Calculated properties

formula; symmetry; method; remark; result; measured
CGeV2 MAX phase; -; PBE+D3; -; "unit cell dimension a 2.966 angstrom; c 12.077 angstrom"; a = 3.003 Å (powder, X-ray diffraction)
BrCuSe3; Pmna, No. 53; HSEsol; -; "unit cell dimension a 14.183 angstrom; b 4.625 angstrom; c 7.552 angstrom"; a = 14.363, b = 4.488, c = 7.696 Å (diffraction, on the paper's own axes)
monoclinic Al13Fe4; -; MS2; -; "unit cell dimension a 15.295 angstrom; b 8.009 angstrom; c 12.318 angstrom; β 107.81 deg"; a = 15.495, b = 8.084, c = 12.491 Å (monoclinic, powder XRD, on the paper's own axes)
orthorhombic N5Ta3; -; r²SCAN; -; "unit cell dimension a 3.879 angstrom; b 10.260 angstrom"; a = 3.886, b = 10.212, c = 10.262 Å (diffraction, on the paper's own axes)
rutile GeO2; -; AM05; -; "unit cell dimension a 4.431 angstrom; c 2.876 angstrom"; a = 4.4, c = 2.9 Å (tetragonal)
hcp Tc; P63/mmc, No. 194; B3LYP; -; "unit cell dimension a 2.763 angstrom; c 4.384 angstrom"; a = 2.743, c = 4.4 Å (hexagonal)
F6Rb2Zr; P-3m1, No. 164; revTPSS; -; "unit cell dimension a 6.219 angstrom; c 4.892 angstrom"; a = 6.16, c = 4.82 Å (X-ray diffraction)
β-GeS2; P21/c, No. 14; revTPSS; it relaxed far from the starting structure; "unit cell dimension a 6.804 angstrom; b 16.339 angstrom; c 14.935 angstrom; β 92.06 deg"; a = 6.695, b = 16.037, c = 11.423 Å (monoclinic layered, single crystal, 300 K, single-crystal X-ray diffraction, on the paper's own axes)